First-principles data

Na₂MgSnSi₄O₁₂ (space group P2/c, monoclinic) | r2SCAN | theoretical E_gap 4.52 eV
Zr₃O₂ (space group R3̄c, rhombohedral) | r2SCAN | theoretical E_gap 0.00 eV
Tl₁₂Ru₁₂O₄₁ (space group Imm2, orthorhombic) | HSE06 | theoretical E_gap 0.15 eV
MgZn3O4 (space group I-42m) | HSE06 | theoretical E_gap 3.10 eV [measured: Mg0.25Zn0.75O (alloy, wurtzite, P63mc): band gap 3.8 eV (film, 300 K, optical absorption)]
CuNbO₃ (space group R3c, rhombohedral) | r²SCANh | theoretical E_gap 1.64 eV [measured: CuNbO3 (phase not stated): band gap 2.0 eV (approximate)]
In₄SnSe₄ (space group I4̄, tetragonal) | HSE06 with spin-orbit coupling | theoretical E_gap 1.17 eV [measured: In4SnSe4 (Pa-3): band gap 1.6 eV (powder, diffuse reflectance UV-visible spectroscopy)]
Sc₃Al₂N₂ (space group I4/mmm, tetragonal) | r2SCAN | theoretical E_gap 0.00 eV
perovskite NdCuO₃ (space group Pnma, orthorhombic) | HSE06 (remark: 4f levels left out) | theoretical E_gap 1.97 eV
Cs₅H₄ (space group P3̄m1, trigonal) | r²SCAN+rVV10 | theoretical E_gap 0.00 eV
Li₂PbGeS₄ (space group I4̄2m, tetragonal) | HSE06 with spin-orbit coupling | theoretical E_gap 2.14 eV [measured: band gap 2.41 eV]
LaCl₃ (space group Cmcm, orthorhombic) | HSE06 | theoretical E_gap 4.99 eV [measured: LaCl3 (P63/m): band gap 7.0 eV]
Ca2BiI (space group R-3m) | HSE06 | theoretical E_gap 1.58 eV
Li₅AlH₂F₆ (space group P4₃32, cubic) | HSE06 | theoretical E_gap 6.64 eV
Hg₂CdZnS₄ (space group P2, monoclinic) | an optimally tuned hybrid with spin-orbit coupling | theoretical E_gap 1.50 eV
GdAg₁₂Cd₁₁ZnGa₁₁Te₃₆ (space group Cm, monoclinic) | HSE06 | theoretical E_gap 0.79 eV
Ba₆Hf₃O₁₀(O₂)₂ (space group C2/c, monoclinic) | HSE06 | theoretical E_gap 4.80 eV